Computed values

CN$_5$Ta$_6$ (P$\bar{3}$1m) by HSE06 -> density of states within about 0.4 eV of the Fermi level 0.214 states/eV per atom
AlTi (Cmcm) by LDA -> density of states within about 0.4 eV of the Fermi level 0.876 states/eV per atom, highest zone-centre vibration of the computed cell 435.1 cm⁻¹
Au$_4$BrClCs$_6$ (I4/mmm) by GGA-PBEsol -> computed band gap 1.61 eV
CaPt$_2$ScZn (I$\bar{4}$m2) by SevenNet-0 (machine-learned potential) (remark: without LO-TO splitting) -> highest zone-center phonon 227 cm-1
B$_2$NPt$_2$Sr (I4/mmm), pressure: 5 GPa by r²SCAN (remark: without LO-TO splitting) -> highest zone-center phonon 1287 cm-1
CrPt$_4$V (Pmmm), -3% uniaxial strain parallel to [010] by r²SCAN (remark: doubtful) -> lowest optical phonon at the zone centre (negative if imaginary) 68.25 cm⁻¹
FHg (I4/mmm) by vdW-DF2 -> volume 20.3 Å³/atom [observed: volume 18.25 Å³/atom (diffraction)]
AlHg$_2$ (Cmmm) by PET-MAD-S 1.6 (machine-learned potential) (remark: without LO-TO splitting) -> highest zone-center phonon 200 cm-1